First-principles data

## Bi2IO4Pr (P4/mmm, #123)
PBE+U results
theoretical band-gap energy: 1.07 eV

## K2BiNbO6 (Fm-3m), at 2 GPa
r2SCAN results
electron effective mass m*: 0.26 m0

## PdPtS2Se2, freestanding sheet, +0.5% uniaxial strain along a shortest lattice vector
PBE results
in-plane lateral strain: -0.020 %

## AsVSe4 (P-6m2)
PW91 results
near-Fermi-level density of states (DOS, window half-width ≈ 0.2 eV): 0.338 states/eV per atom
spin polarization near the Fermi level: -21.67 %
maximum local spin moment: 0.893 μ_B

## O4ScTa (Cmc21, #36)
revTPSS results
remark: doubtful
m_h* (harmonic average over directions): 1.465 m0

## Ag5CuSn2 (Pm), -3.6% uniaxial strain along [001]
PBE results
lattice parameter a: 5.227 angstrom
b lattice parameter: 4.861 angstrom
length of lattice vector c: 5.812 angstrom
volumetric mass density: 9.450 g/cm³
mean distance to the closest neighbouring atom: 2.873 angstrom
shortest Ag nearest-neighbour distance: 2.856 angstrom

## zinc blende BP
PET-OMat-S (machine-learned potential) results
remark: without LO-TO splitting
maximum zone-center phonon frequency (no LO-TO splitting): 799 cm^-1
experiment: highest zone-centre phonon 794 cm⁻¹ (zinc blende, 300 K, Raman scattering)

## HfS6Zr2 (P-3m1, #164)
MACE-MPA-0 (machine-learned potential) results
bulk modulus B: 84 GPa

## Ag2As2HgMgS6 (P1, #1)
LDA results
theoretical minimum direct band gap: 1.068 eV

## Al3Cd3InO12Sc2 (Cm, #8)
LDA results
remark: doubtful
m_h* (harmonic average over directions): 3.344 m0

## ClFNa2 (P4/mmm, #123)
PBE results
theoretical band-gap energy: 5.13 eV

## P2ScY (P4/mmm, #123)
MACE-MPA-0 (machine-learned potential) results
C44: 50.18 GPa

## spinel MnS4Sc2, -1.6% uniaxial strain along [001]
PBE results
total magnetic moment per atom: 0.71 Bohr magnetons per atom

## C3Si2Ti (P3m1, #156)
PET-MAD-S 1.6 (machine-learned potential) results
remark: without LO-TO splitting
maximum zone-center phonon frequency (no LO-TO splitting): 878 cm^-1

## HfN3NbTi (P3m1, #156), on the lattice of TiTaNbN3
RPBE results
near-Fermi-level density of states (DOS, window half-width ≈ 0.2 eV): 0.381 states/eV per atom

## MgCdZnO3 (P3m1), -0.5% biaxial strain in the (0001) plane
r2SCAN results
remark: without LO-TO splitting
maximum zone-center phonon frequency (no LO-TO splitting): 638 cm^-1

## TbNiCu5 (Pnma)
PBE results
atomic volume: 14.3 A^3/atom

## AgCdHf2 (P4mm, #99), +3% biaxial strain in the (001) plane
PBE results
remark: doubtful: differences from other cells or methods may come from unequal k-meshes, smearings or other settings; without LO-TO splitting
maximum zone-center phonon frequency (no LO-TO splitting): 154 cm^-1

## BiNbO6Pb2 (Pmm2, #25)
PBE0@PBE results
theoretical band-gap energy: 3.02 eV

## Cd2SeS (P-4m2), +2% uniaxial strain along [100], other dimensions held
PBE results
m_h* (harmonic average over directions): 0.218 m0

## Al3GaSb4 (R3m, #160), -0.75% biaxial strain in the (0001) plane
PET-OMat-S (machine-learned potential) results
atomic volume: 29.8 A^3/atom

## In2GaAlSbAs3 (Cm), -4.5% uniaxial strain along [100]
PBEsol results
elastic strain energy: 16.21 meV/atom
applied uniaxial stress (σ > 0 for tension): -4.075 GPa

## Ga3Ge2InS8 (C222, #21)
RPBE results
near-Fermi-level density of states (DOS, window half-width ≈ 0.4 eV): 0.213 states/eV per atom

## scheelite-type GeO4Zr, +0.75% uniaxial strain along [001]
HSE06@PBE results
theoretical band-gap energy: 5.97 eV

## O5Ta2 (Cmmm, #65), +2.25% biaxial strain in the (001) plane
r2SCAN0 results
theoretical band-gap energy: 4.59 eV
experiment: unstrained O5Ta2 (phase not stated): band gap 3.9 eV

## CdPb2SeTe2 (I4mm, #107)
PBE results
atomic volume: 31.5 A^3/atom

## open-framework Si (Si24)
LDA results
bulk modulus B: 84 GPa
experiment: bulk modulus 91 GPa (powder, synchrotron X-ray diffraction in a diamond anvil cell)

## layered hexagonal AlN (P63/mmc)
GW (G₀W₀@PBE) results
theoretical band-gap energy: 4.80 eV
experiment: AlN (phase not stated): band gap 6.2 eV (298 K, second group's measurement, ±0.1 eV, optical absorption)

## GeO6Ti2 (C222, #21)
r2SCAN results
m_h* (harmonic average over directions): 2.333 m0

## CTaTi (Imma, #74)
rSCAN results
near-Fermi-level density of states (DOS, window half-width ≈ 0.4 eV): 0.570 states/eV per atom

## TaW (Cmmm, #65), -0.75% uniaxial strain along [001]
PBEsol results
atomic volume: 16.5 A^3/atom

## rock salt OZr
MS2 results
atomic volume: 11.8 A^3/atom
experiment: volume 12.33 Å³/atom (diffraction)